Ru₂RhNi in P3m1 / DFT-PBEsol / atomic volume: 12.8 Å³/atom
NbMo₃ in P4/mmm / DFT-PBE / atomic volume: 16.3 Å³/atom
TiWC₂ in P6̄m2 / DFT (r2SCAN) / atomic volume: 10.5 Å³/atom
ordered ZnS₀.₅Se₀.₅ in P4̄m2 / DFT-PBEsol / atomic volume: 20.7 Å³/atom
parascandolaite (potassium magnesium trifluoride) / DFT-PBE / atomic volume: 13.4 Å³/atom; vs lab value: volume = 12.67 Å³/atom (diffraction)
titanium orthosilicate in Cmmm / rigid-ion Morse (force field) / atomic volume: 9.4 Å³/atom
tetragonal zinc difluoride, +3% (001) biaxial strain / PBEsol+D3 / atomic volume: 11.8 Å³/atom; vs lab value: unstrained ZnF2 (P42/mnm): volume = 11.55 Å³/atom (diffraction)
wurtzite zinc(II) sulfide in P6₃mc, +1.6% (0001) biaxial strain / Stillinger-Weber (force field) / atomic volume: 20.0 Å³/atom; vs lab value: unstrained ZnS (P63mc): volume = 19.81 Å³/atom (diffraction)
O3-NaScO2 in R-3m, at 2 GPa / DFT-PBEsol / atomic volume: 11.3 Å³/atom; vs lab value: NaScO2 (R-3m) at ambient pressure: volume = 11.77 Å³/atom (diffraction)
Zr₂HfC in P6₃/mmc / PET-OMat-S (machine-learned potential) / atomic volume: 18.5 Å³/atom
IrPtNiAl₃ in P4mm / DFT-PBEsol / atomic volume: 13.1 Å³/atom
zinc-blende AlAs in F-43m / optB86b-vdW / atomic volume: 23.3 Å³/atom; vs lab value: volume = 22.67 Å³/atom (diffraction)